DFT results

FeSi-type ruthenium monosilicide (P2_13), Tc_{Ru}, 1 in 16; HSE06; computed largest gap near EF: 0.645 eV; computed highest occupied to lowest unoccupied eigenvalue gap: 0.000 eV; vs measured: undoped RuSi (P213): band gap = 0.31 eV (activated resistivity)
(100)-oriented HfCoFeSi2 surface (I-4m2), 7.5 Å film; BLYP; computed VBM–CBM gap: 0.00 eV